{"compound": "GaSb(110) slab", "system": "17.1 Å film", "method": "MACE-MPA-0 (machine-learned potential)", "surface energy γ [J/m^2]": 0.43}
{"compound": "hexagonal MoTiSe4", "space_group": "P-6m2, no. 187", "system": "substitutional I on the Se site (next to 3 Mo), 1 in 16", "method": "PET-MAD-S 1.6 (machine-learned potential)", "remark": "doubtful: it includes the strain energy of another functional's geometry", "substitution energy [eV]": 1.14}
{"compound": "wurtzite AlAs", "system": "neutral Al-site vacancy, 36-atom cell, As-rich", "method": "PET-OMat-S (machine-learned potential)", "defect formation enthalpy ΔHf [eV]": 3.11}
{"compound": "monoclinic CrTiTe4", "space_group": "C2/m, no. 12", "system": "two-dimensional (2D) nanosheet, 1 layer", "method": "rev-vdW-DF2", "remark": "doubtful", "spin polarization P close to the Fermi level [%]": 29.75}
{"compound": "Al5InP6", "space_group": "Cm", "system": "(010) surface, 17.6 Å film", "method": "DFT (PBE)", "VBM depth below vacuum [eV]": 5.63}
{"compound": "rhombohedral In2MgSe4", "space_group": "R-3m, no. 166", "system": "substitutional Fe on the Mg site, 1 in 4", "method": "rev-vdW-DF2", "substitution energy [eV]": 2.90}
{"compound": "trigonal AlGaNAs", "space_group": "P3m1, no. 156", "system": "neutral Ga-site vacancy (4-fold site), 32-atom cell", "method": "RPBE", "electronic density of states near the Fermi level (within about 0.4 eV) [states/eV per atom]": 0.135}
{"compound": "orthorhombic Al3Ga3P4As2", "space_group": "Pmm2, no. 25", "system": "neutral H at an interstitial site, 24-atom cell", "method": "DFT (PBE)", "maximum host-atom displacement Δr_max [Å]": 0.507}
{"compound": "rhombohedral HfMgO3", "space_group": "R3c, no. 161", "method": "DFT (PBE)", "largest normal-mode wavenumber at the simulation cell's Brillouin-zone center [cm^-1]": 742.8}
{"compound": "ScAlN2", "space_group": "I41/amd", "method": "DFT (PBEsol)", "E_form [eV per atom]": -1.62}
{"compound": "CdSrGeTe4", "system": "(100) slab, about 13 Å thick (on the ordered crystal's own axes), with Se for the outermost Te", "method": "r2SCAN meta-GGA", "electron affinity [eV]": 4.67}
{"compound": "rhombohedral Ti3Hf2CN4", "space_group": "R-3m, no. 166", "method": "DFT-LDA", "electronic density of states near the Fermi level (within about 0.4 eV) [states/eV per atom]": 0.374}
{"compound": "rhombohedral NiMnAs2O6", "space_group": "R3m, no. 160", "method": "rSCAN", "magnetic moment [μB/atom]": 0.50}
{"compound": "rhombohedral Nb2CAl", "space_group": "R-3m, no. 166", "system": "substitutional N on the C site, 1 in 7", "method": "DFT (PBE)", "electronic density of states near the Fermi level (within about 0.4 eV) [states/eV per atom]": 0.580}
{"compound": "rhombohedral Ti2CN(10-10) slab", "space_group": "R-3m, no. 166", "system": "4.3 Å film", "method": "r2SCAN meta-GGA", "electronic density of states near the Fermi level (within about 0.2 eV) [states/eV per atom]": 0.467}
{"compound": "hexagonal Laves phase Cr2Ta", "method": "MACE-MPA-0 (machine-learned potential)", "mean atomic volume [A^3/atom]": 14.0, "experiment": "volume = 14.11 Å³/atom (diffraction)"}